Simulation summary

GeTe, (11-20) film, about 13 Å thick, with Pb for the outermost Ge; PBE; ionization energy 4.15 eV
Al4TeSeS2, sheet; LDA (remark: doubtful); ionization energy 5.38 eV
SnZnSeTe (R3m, No. 160), (11-20)-oriented surface, film thickness 8.1 Å; PBE; ionization energy 4.99 eV
PdSe2 (Pa-3, No. 205), (111)-oriented surface, film thickness 3.6 Å; PBEsol; work function 5.18 eV; vs measured: PdSe2 (puckered pentagonal layered, Pbca): work function 4.88 eV (film, 20 layers, Kelvin probe force microscopy)
Ti2Pt6Si7Ge (P1), close pair; r2SCAN; shortest distance between the two Ge atoms 2.837 Å
LiAg2 (P2/m, No. 10), (001)-oriented surface, film thickness 13.5 Å; r2SCAN; work function 3.32 eV
Al2O3 (R-3, No. 148), neutral missing aluminum atom (site 1 of 3), 70-atom simulation cell; HSEsol; calculated widest gap near the Fermi level 6.290 eV; calculated gap between filled and empty levels 0.467 eV; net spin moment of the cell 3 μB; largest spin moment on one atom 0.349 μB; vs measured: undoped Al2O3 (phase not stated): band gap 8.8 eV (approximate)
Na2NiF6 (Fm-3m); HSE06; calculated band gap 3.99 eV
HfPdSi (Pnma, No. 62), germanium incorporated on the silicon sublattice, 1 out of 8; rev-vdW-DF2 (remark: doubtful: it includes the strain energy of another functional's geometry); substitution energy 0.47 eV
Ge (Ia-3), Al substituting for Ge, 1 in 32; optB86b-vdW (remark: doubtful: it includes the strain energy of another functional's geometry); substitution energy -0.07 eV
VF4, sheet; PBEsol; electron affinity 6.64 eV
Y2TiAlN4 (P-42m, No. 111); r2SCAN; density of states within about 0.4 eV of the Fermi level 0.307 states/eV per atom
InBi, (100) film, roughly 10 Å in thickness, outermost Bi sites occupied by Sb; LDA (VWN); calculated band gap 0.00 eV
Al3P2As (P3m1, No. 156), antimony incorporated on the phosphorus sublattice (site 4 of 4), 1 out of 16; PBE+D3(BJ); substitution energy 1.44 eV
marcasite-type RuSb2 (Pnnm, No. 58), (100)-oriented surface, film thickness 6.0 Å; PBE; mean distance to the nearest neighbour 2.562 Å; distance between the film's outermost nuclei 5.216 Å; shortest distance between two atoms 2.560 Å
AlB2-type TiB2; r2SCAN+rVV10; volume 8.5 Å³/atom; vs measured: volume 8.55 Å³/atom (diffraction)